Calculated properties

L12 InAg3 was studied in SG4, where its volume per atom equals 17.7 A^3/atom. Measurements on InAg3 (Pm-3m) find a volume of 17.79 Å³/atom (diffraction).
Within r²SCAN, fergusonite YNbO4 (C2/c) is found to have an elastic-constant Debye temperature TD of 494.1 K.
AgMgSr4 (P4/mmm, tetragonal) was studied in MACE-MPA-0 (machine-learned potential) (remark: without LO-TO splitting), where its highest phonon wavenumber at q = 0 (without LO–TO splitting) equals 155 cm-1.
Cs2Rb3LiF6 (C2) was studied in MS0 (remark: doubtful: it includes the strain energy of another functional's geometry), where its E_f equals -2.65 eV atom⁻¹.
CuGaSeTe (I212121) was studied in DFT-LDA, where its wavenumber of the lowest-lying optical phonon at the Brillouin zone centre (negative if imaginary) equals 59.21 cm-1.
Within HSE, AlGa3Se6 (P1) is found to have a theoretical band gap of 2.10 eV.
SnTaV2 (Cmcm, orthorhombic) (-2.25% isotropic strain within the (001) plane) was studied in PET-OMat-S (machine-learned potential), where its elastic strain energy equals 15.44 meV/atom and its half-trace of the in-plane stress tensor (compression negative) equals -7.012 GPa.
ZnAl2SnN4 (I-4) was studied in mBJ, where its conduction-band effective mass equals 0.28 m₀.
Within r²SCAN, ordered AlAs0.25P0.75 (Amm2, orthorhombic) is found to have a ρ_calc of 2.719 g/cm³, an average nearest-neighbor distance of 2.379 angstrom, a unit-cell edge length a of 3.905 angstrom, a b-axis lattice constant of 7.811 angstrom, a lattice constant c of 11.04 angstrom and an average nearest-neighbor distance at the 4-coordinate As site of 2.428 angstrom.
ordered Mg0.875Cd0.125O (Pmmm, orthorhombic) was studied in r²SCAN (remark: without LO-TO splitting), where its highest phonon wavenumber at q = 0 (without LO–TO splitting) equals 641 cm-1.
Within BLYP+D3(BJ)+SOC, IrCdNaH6 (F-43m, cubic) is found to have a theoretical band gap of 3.56 eV.
NiMoNb2 (P4/mmm, tetragonal) was studied in r²SCAN, where its in-plane ρ0 × λ (⊥ c) equals 9.267 10⁻¹⁶ Ω m² and its ρλ product along [001] equals 7.754 10⁻¹⁶ Ω m².
Within r²SCAN, V2CaO6 (C2/m, monoclinic) (-0.5% [001] uniaxial strain) is found to have an εs of 11.3. As measured, unstrained V2CaO6 (C2/m) has a static permittivity of 10.2 (powder, microwave dielectric measurement).
GaSnAgF6 (P312, trigonal) was studied in DD-RSH-CAM, where its theoretical lowest direct band-gap energy E_dir equals 6.868 eV.
Within GGA-PBEsol, RhKTe2 (R-3m, rhombohedral) is found to have a K0 of 45 GPa.
Ca2Sr2IBr7 (Cm, monoclinic) was studied in MACE-MPA-0+D3(BJ) (machine-learned potential), where its volume per atom equals 35.9 A^3/atom.
AuK5O2Se (P4/mmm, tetragonal) (lattice parameters set to K5AuO2Te values) was studied in MACE-MPA-0+D3(BJ) (machine-learned potential) (remark: without LO-TO splitting), where its highest phonon wavenumber at q = 0 (without LO–TO splitting) equals 558 cm-1.
In2Ag3Ni (P2/m, monoclinic) was studied in r²SCAN, where its average nearest-neighbor distance at the 12-coordinate Ni site equals 2.879 angstrom.
Pb3SSe2 (P-3m1) was studied in HSE, where its volume per atom equals 28.4 A^3/atom.
MnCuAs (P4/nmm, tetragonal) (-3% isotropic strain within the (001) plane) was studied in GGA-PBEsol (remark: not the ground state), where its ε⊥ (normal to the (001) plane) equals 2.389 %.
SrThF6 (Fm-3m) was studied in HISS, where its theoretical band gap equals 9.61 eV.
Within r²SCAN, Ir4As4Te3Se (R3, rhombohedral) is found to have a one-third of the trace of the high-frequency dielectric tensor of 16.78 and a mean long-wavelength refractive index of 4.097.
SnAg3 (P63/mmc, hexagonal) was studied in DFT-LDA, where its theoretical band gap equals 0.00 eV. Measurements on SnAg3 (Pmmn) find a band gap of 0 eV (a metal, no gap).
Within DFT-LDA, GeSe (R-3m) is found to have a volume per atom of 22.0 A^3/atom. Experiment gives GeSe (Pnma) a volume of 22.57 Å³/atom (diffraction).